W$_2$CoNiSi$_8$ [No. 10] by GGA-PBE => density 6.778 g/cm³, mean distance to the nearest neighbour 2.335 Å, lattice constant a 6.417 Å, lattice constant b 3.701 Å, lattice constant c 7.632 Å, β of the conventional cell 106.3 °
TiSi3O8 [P-4m2], +2% uniaxial strain along [001] by PBEsol+D3(BJ)-ATM => calculated smallest direct gap 4.235 eV
indium(II) sulfide [No. 186] by HSE => calculated smallest direct gap 1.609 eV [experiment: InS (β, orthorhombic): smallest direct gap 2.58 eV]
spinel zinc manganese oxide by GGA-PBE => volume 11 Å³ per atom [experiment: volume 10.80 Å³/atom (diffraction)]
Ag$_6$Mn$_2$O$_7$ [No. 13] by PBE+U => net moment 0.4 μB per atom
lead zirconate titanate 50/50 [No. 107] by LDA => hole mass (harmonic mean over directions) 0.504 m_e
HgGeN$_2$ [No. 156] by PET-MAD-S 1.6 (machine-learned potential) => volume 14 Å³ per atom
fluorite-type Al2Cu [Fm-3m], -3% biaxial strain in the (001) plane by r²SCAN => lowest optical phonon at the zone centre (negative if imaginary) 262.3 cm⁻¹